Simulation summary

[r2SCANh] BaCuSb (space group P6_3/mmc): computed direct gap Eg^dir = 0.86 eV, density = 6.10 g/cc
[r2SCAN meta-GGA] KAuO2 (space group P4/mbm): computed direct gap Eg^dir = 2.42 eV
[HSE06 hybrid DFT] Bi2InO3I3 (space group Pmmn): computed direct gap Eg^dir = 2.29 eV
[HSE06 hybrid DFT] YCuSeS (space group P21/c): computed direct gap Eg^dir = 1.71 eV
[HSE06 hybrid DFT] PbSnSeS (space group Pmc2_1): computed direct gap Eg^dir = 1.44 eV
[r2SCAN+rVV10] (H3O)F (space group Pnma): computed direct gap Eg^dir = 7.63 eV
[HSE06 hybrid DFT] ThGeO4 (space group I41/a): computed direct gap Eg^dir = 6.12 eV
[HSE06 hybrid DFT] AcHCl2 (space group P6_3/mmc): computed direct gap Eg^dir = 6.17 eV, density = 4.52 g/cc, energy relative to competing phases = -7 meV atom⁻¹
[HSE06 hybrid DFT] PbTiSiO5 (space group Fmmm): computed direct gap Eg^dir = 4.13 eV
[HSE06 hybrid DFT] Sr3CaO4 (space group Cmmm): computed direct gap Eg^dir = 4.84 eV
[HSE06 hybrid DFT] Mg3PN (space group Imma): computed direct gap Eg^dir = 2.44 eV
[r2SCAN+U+rVV10] TlMnZrF7 (space group Cmcm): computed direct gap Eg^dir = 4.49 eV
[PBE0] matlockite-type BaBrF (space group P4/nmm): computed direct gap Eg^dir = 6.80 eV, density = 5.10 g/cc, energy relative to competing phases = -49 meV atom⁻¹ [observed: band gap = 8.3 eV (excitation spectrum threshold), density = 4.96 g/cm³ (tetragonal)]
[HSE06 hybrid DFT] KAsTe2 (space group R-3m): computed direct gap Eg^dir = 1.62 eV, computed fundamental gap including spin–orbit effects = 1.15 eV
[HSE06 hybrid DFT] As2O3 (space group P2_1): computed direct gap Eg^dir = 4.80 eV [observed: As2O3 (monoclinic, P21/c): band gap = 4.0 eV]
[HSE06 hybrid DFT] LiScS2 (space group P2/m): computed direct gap Eg^dir = 2.23 eV
[HSE06 hybrid DFT] SrTaBO5 (space group C2/c): computed direct gap Eg^dir = 4.75 eV, density = 6.41 g/cc, energy relative to competing phases = 145 meV atom⁻¹
[r2SCAN+U] Cd2FeSbO6 (space group R3): computed direct gap Eg^dir = 1.86 eV
[HSE06 hybrid DFT] NaRuIrO6 (space group P312): computed direct gap Eg^dir = 1.61 eV, density = 5.82 g/cc
[HSE06 hybrid DFT] LiCaN (space group Pnma): computed direct gap Eg^dir = 2.40 eV
[HSEsol] BaGa2GeS6 (space group P1): computed direct gap Eg^dir = 3.81 eV, density = 3.95 g/cc, energy relative to competing phases = -6 meV atom⁻¹ [observed: BaGa2GeS6 (trigonal, R3): band gap = 3.26 eV, density = 3.89 g/cm³ (X-ray density)]
[HSE06 hybrid DFT] CsBa2YPa2O9 (space group P-3m1): computed direct gap Eg^dir = 5.34 eV
[r2SCAN meta-GGA] K3PtO2 (space group C2/m): computed direct gap Eg^dir = 0.27 eV
[r2SCAN+U] CoU2O6 (space group Immm): computed direct gap Eg^dir = 0.63 eV
[HSEsol] Li2CdAl2Te5 (space group P3m1): computed direct gap Eg^dir = 1.13 eV, density = 4.80 g/cc, energy relative to competing phases = 128 meV atom⁻¹
[r2SCAN+rVV10] CsAg2F5 (space group I41md): computed direct gap Eg^dir = 0.55 eV
[r2SCAN+U] K6Mn7Sb3O18 (space group P-1): computed direct gap Eg^dir = 0.74 eV
[HSE06 hybrid DFT] MgIO4(IO3) (space group C2): computed direct gap Eg^dir = 2.64 eV
[HSE06 hybrid DFT] Li9Al4As7 (space group F-43m): computed direct gap Eg^dir = 0.96 eV
[HSE06 hybrid DFT] CsBCl4 (space group P42/nmc): computed direct gap Eg^dir = 6.76 eV
[HSE06 hybrid DFT] CoSeCl (space group P-3m1): computed direct gap Eg^dir = 2.60 eV
[r2SCAN meta-GGA] Na2CaSiO4 (space group Pc): computed direct gap Eg^dir = 4.29 eV